First-principles data

Formula	Symmetry	System	Functional	Result	experimental value
LaZn5	P6/mmm	-	MACE-MPA-0 (machine-learned potential)	formation enthalpy -0.31 eV/atom	formation enthalpy -188.4 kJ/mol (powder, 298 K, solution calorimetry in liquid tin)
ScFeGe	P-62m	spins ferromagnetic	LAK	DOS within ~0.4 eV of E_F 0.469 states/eV per atom; spin polarization near the Fermi level -34.14 %; maximum local spin moment 3.032 μB	ScFeGe (hexagonal Fe2P-type, P-62m): ordered moment 0.53 μB (single crystal, for Fe, 4 K, single-crystal neutron diffraction)